Simulation summary

When Cd2 S1 Se1 [No. 115] is calculated with DFT (PBEsol), the volumetric mass density is 5.266 g/cc, the mean nearest-neighbor separation is 2.561 Å, the mean interatomic distance between sulfur and its 4 nearest neighbouring atoms is 2.540 Å and the mean interatomic distance between selenium and its 4 nearest neighbouring atoms is 2.624 Å.
When KLiTe [P4/nmm] (at 2 GPa) is calculated with r2SCANh, the calculated min. direct gap is 4.085 eV.
We ran DFT (PBEsol) on sphalerite (ZnS) ((001) plane strained biaxially by +1.2%) (remark: without LO-TO splitting) and found that its top zone-centre optical mode is 277 cm⁻¹. In experiments on unstrained ZnS (F-43m), the highest zone-centre phonon is 277 cm⁻¹ (Raman scattering at room temperature).
When Pt1 S1 [No. 131] (+1.5% [001] uniaxial strain) is calculated with DFT (PBEsol), the E_strained − E_unstrained is 2.380 meV per atom and the σ_uniaxial (tensile > 0) is 2.795 GPa.
When alpha-LaC2 (at 12 gigapascals) is calculated with DFT (PBEsol), the ΔV/V is -9.322 %.
We ran PET-OMAD-S (machine-learned potential) on scheelite-type PbWO4 [I41/a] and found that its c44 is 21.61 GPa, its ν (Hill average) is 0.352, its longitudinal wave speed c_L in a polycrystal is 3.449 km/s, its transverse sound velocity v_t of the polycrystalline aggregate is 1.648 km/s and its elastic Debye temperature θ_D is 224.6 K.
We ran GW (G0W0 from PBE) on K2Se [Fm-3m] (on the lattice of K2S) and found that its calculated E_g is 4.08 eV.
When Sc2AlC2 [I4/mmm] is calculated with r2SCAN+rVV10, the electronic DOS in a window of about ±0.2 eV centered on the Fermi energy is 0.505 states/eV per atom.
We ran DFT (PBE) on InAlP2 [P-4m2] (on the lattice of GaAlP2) and found that its m_h* (harmonic average over directions) is 0.290 mₑ.
We ran DFT (r2SCAN) on C1 Ta1 Ti1 [No. 156] and found that its bulk resistivity × MFP, basal plane is 8.675 10⁻¹⁶ Ω m² and its out-of-plane (c-axis) ρλ product is 7.781 10⁻¹⁶ Ω m².
We ran PBE0 on B1 In1 N2 [No. 122] and found that its calculated E_g is 3.80 eV.
When luzonite-type InGa3P4 is calculated with DFT (PBEsol), the K_0 is 79 GPa.